Calculated properties

Q: What does BEEF-vdW give for Pt6CrV [P4/mmm] ((001) in-plane biaxial strain of -1.5%)?
A: The net magnetic moment is 0.50 μB per atom.

Task: estimate the PBEsol result for CrB2 [Cmmm] (spins up-up-down-down).
Answer: net magnetic moment 0.00 μB per atom

Q: What does v2-sregTM give for V2SrBa3O8 [Amm2]?
A: The net magnetic moment is 0.14 μB per atom.

Experimentally, CoRhMnGe (F-43m) has a saturation moment per atom of 1.225 μB (LiMgPdSn-type (Y-type) cubic Heusler, 5 K, vibrating sample magnetometry up to 50 kOe).
Q: What does r²SCAN give for CoRhMnGe [F-43m]?
A: The net magnetic moment is 1.26 μB per atom.